Calculated properties

[DFT (r2SCAN)] ordered HfGe0.5Si0.5O4 (I-4m2, No. 119): ΔH_f = -3.1 eV per atom
[DFT (r2SCAN)] Ag2HfO3 (P31m, No. 157): ΔH_f = -1.9 eV per atom
[DFT (r2SCAN)] Ti6O (P-31c, No. 163): ΔH_f = -0.9 eV per atom
[r2SCAN+rVV10] BaPdS2 (Cmcm, No. 63): ΔH_f = -1.4 eV per atom
[DFT (r2SCAN)] Y2Hf3Te2 (I4/mmm): ΔH_f = -0.8 eV per atom
[hybrid DFT (HSE06)] zinc blende gallium nitride (F-43m, No. 216): ΔH_f = -0.6 eV per atom [experiment: GaN (P63mc): formation enthalpy -130 kJ/mol (a quantity whose measured values have been debated)]
[DFT (r2SCAN)] Ag2BiCuAl4O12 (P-1): ΔH_f = -1.8 eV per atom
[DFT (r2SCAN)] Ir6Pt2B8IBr2 (P-1, No. 2): ΔH_f = -0.2 eV per atom
[DFT (r2SCAN)] Ir2Pt2Cu (P-3m1, No. 164): ΔH_f = 0.0 eV per atom
[rev-vdW-DF2] Ti3HBr5 (Cm): ΔH_f = -1.0 eV per atom
[r2SCAN+rVV10] Na2Tb3Mg2Zr2B8 (P-3m1, No. 164): ΔH_f = -0.6 eV per atom
[DFT (r2SCAN)] Li2CaSn2Te4 (R-3m, No. 166): ΔH_f = -0.9 eV per atom
[DFT (r2SCAN)] Bi2Al8O15 (C2/c, No. 15): ΔH_f = -2.9 eV per atom
[DFT (r2SCAN)] Al2Ge2O7 (C2/c, No. 15): ΔH_f = -2.4 eV per atom
[DFT (r2SCAN)] Pd3Be2I (I4/mmm, No. 139): ΔH_f = -0.5 eV per atom
[r2SCAN+rVV10] Na9Ti3AlAs8 (P1, No. 1): ΔH_f = -0.7 eV per atom
[DFT (r2SCAN)] Ag4Mg3TeO8 (R-3m, No. 166): ΔH_f = -1.5 eV per atom
[DFT (r2SCAN)] Sc2Hf5Ti2N10 (C2/m): ΔH_f = -2.0 eV per atom
[r2SCAN+rVV10] Pr2CCl2 (R-3m, No. 166): ΔH_f = -1.7 eV per atom
[DFT (r2SCAN)] Ce5Sn4 (P63/mcm, No. 193): ΔH_f = -0.8 eV per atom
[DFT (r2SCAN)] Mo5B5Sb (Cmmm, No. 65): ΔH_f = -0.4 eV per atom
[r2SCAN+rVV10] germanium (Ge) (Cmmm, No. 65): ΔH_f = 0.1 eV per atom
[DFT (r2SCAN)] β-HfNBr (R-3m): ΔH_f = -1.9 eV per atom
[r2SCAN+rVV10] K2TlGaTe4 (I-42m): ΔH_f = -0.7 eV per atom
[DFT (r2SCAN)] Fe3Co4Ni16B6 (F-43m): ΔH_f = -0.2 eV per atom
[DFT (r2SCAN)] UCo15Ga16 (Fm-3m, No. 225): ΔH_f = -0.1 eV per atom
[DFT (r2SCAN)] Cs2Pd3 (R-3m, No. 166): ΔH_f = 0.1 eV per atom
[DFT (PBEsol)] titanium aluminide (TiAl) (C2/m, No. 12): ΔH_f = -0.4 eV per atom [experiment: TiAl (γ, P4/mmm): formation enthalpy -75.32 kJ/mol (300 K)]
[r2SCAN+rVV10] CaSn2As2 (R-3m, No. 166), non-spin-polarized: ΔH_f = -0.6 eV per atom
[r2SCAN+D4] LiB20N20 (P2/m, No. 10): ΔH_f = -1.3 eV per atom
[DFT (r2SCAN)] Y3Os (Pnma, No. 62): ΔH_f = -0.2 eV per atom
[r2SCAN+rVV10] CaCd3Sb4O14 (R-3m, No. 166): ΔH_f = -1.8 eV per atom